Computed values

At the HSE06 level, NaPbF3 (R3c, #161) shows a calculated E_gap of 5.74 eV.
At the HSE06 level, Ca4IrO6 (R-3c) shows a calculated E_gap of 1.36 eV.
According to r2SCAN, V3Ru4Si(10-11) (R-3m, #166) has a WF of 4.32 eV.
According to r2SCAN, Rb3AuGe4 (Pmmn, #59) has a volume of 33.2 Å³ per atom. In the lab, Rb3AuGe4 (Pmmn) shows a volume of 32.68 Å³/atom (diffraction).
According to r2SCAN, Hf2CoIn(20-1) (C2/m, #12) (non-spin-polarized) has a WF of 3.79 eV.
At the r²SCAN+rVV10 level, ZnSnF6 (R-3, #148) shows a magnetic moment per atom of 0.00 Bohr magnetons per atom.
According to derived from the RPA on formation and cohesion (on r²SCAN's orbitals), NaSrVO4 (Cmcm, #63) has a RPA formation energy per O atom of -4.78 eV.
At the r2SCAN level, PbMg2Cl6 (P-31m, #162) shows an ε∞ of 3.29, a lowest Γ-point optical vibrational wavenumber of 49 cm^-1 and a highest Γ-point phonon frequency including LO–TO splitting of 360 cm^-1.
According to r2SCAN, ScTaC (P-3m1, #164) has a shear modulus of 56 GPa and an E-modulus of 148 GPa.
According to r2SCAN, Fe2NiB (I-4, #82) has a site magnetic moment (max.) of 2.68 Bohr magnetons, a magnetization of 1.67 T, a magnitude of the spin polarization at the Fermi level of 52 % and an energetic preference for ferromagnetism over the lowest-lying alternative ordering of 78 meV per magnetic atom.
At the r²SCAN+rVV10 level, Pb3TiO5 (Pmmn, #59) shows a shear modulus of 27 GPa and an E-modulus of 69 GPa.
At the r2SCAN level, SrIr3Ge2 (P6/mmm, #191) shows a shear modulus of 94 GPa and an E-modulus of 239 GPa.
At the r²SCANh level, Ti2VO4 (Fdd2, #43) shows a magnetic moment per atom of 0.14 Bohr magnetons per atom.
At the r2SCAN level, LiFe2I6 (C2/c, #15) shows a density ρ of 3.96 g cm⁻³, an energy above the convex hull of competing phases of 1 meV per atom and an E_coh of 2.64 eV atom⁻¹.
At the r2SCAN level, delafossite AgInO2 (R-3m) shows a shear modulus of 32 GPa and an E-modulus of 88 GPa.
At the r2SCAN level, TbPt3Zn2(10-14) (P63/mmc, #194) shows a WF of 4.21 eV.
According to r²SCAN+rVV10, Bi10Se3 (R-3m, #166) has a volume of 33.0 Å³ per atom.
At the r²SCAN+U level, MoP3O9 (Cc, #9) shows a formation enthalpy of -2.37 eV atom⁻¹.
At the HSE06 level, Ba(SCN)2 (C2/c, #15) shows a calculated E_gap of 5.12 eV.
According to r2SCAN, strontianite (SrCO3) (Pnma) has a density ρ of 3.80 g cm⁻³, an energy above the convex hull of competing phases of -455 meV per atom and an E_coh of 6.05 eV atom⁻¹. As measured, it has a density of 3.7 g/cm³ (strontianite).
At the r2SCAN level, La2Si3O9 (P63/m, #176) shows an ion-clamped dielectric constant (r²SCAN) of 3.02.
According to r2SCAN, Nb3WMo (C2/m, #12) has a formation enthalpy of -0.08 eV atom⁻¹.
According to HSE06, ZnBeTe2 (I-42d, #122) has a calculated direct gap Eg^dir of 2.83 eV and a calculated fundamental gap including spin–orbit effects of 2.47 eV.
According to r2SCAN, Hf7ZrO16(101) (P-1, #2) has an E_surf of 1.50 J m⁻².
At the r²SCAN+DMFT at 600 K with a fixed double counting, paramagnetic level, Mn2Al (I4/mmm, #139) shows a paramagnetic DMFT band gap of 0.0 eV.
At the r2SCAN level, Cd2Ge2AsP3(40-1) (C2, #5) shows an E_surf of 0.73 J m⁻².
According to r2SCAN, Y3CuGeSe7(10-10) (P63, #173) has an IP of 5.56 eV.
According to the RPA on formation and cohesion (on r²SCAN's orbitals), Cu2SiS3 (Cmc21, #36) has a cohesive energy in the random-phase approximation of 3.78 eV atom⁻¹ and a RPA formation energy of -0.579 eV atom⁻¹.
According to G₀W₀@HSE06 with spin-orbit coupling, Ga4SnSb2Te (I-42m, #121) has a signed inversion gap at the G0W0 level (negative when bands are inverted) of 0.69 eV and an energy margin of the class assignment at the G0W0 level of 0.69 eV.
According to r²SCAN+rVV10, Tl2Sn2S5(110) (C2/c, #15) has an E_surf of 0.34 J m⁻².
At the r2SCAN level, MnFe5Co6 (Immm, #71) shows a volume of 11.5 Å³ per atom.
At the r2SCAN level, cubic Mg2Sn shows a formation enthalpy of -0.26 eV atom⁻¹. As measured, Mg2Sn (Fm-3m) has a formation enthalpy of -80.6 kJ/mol.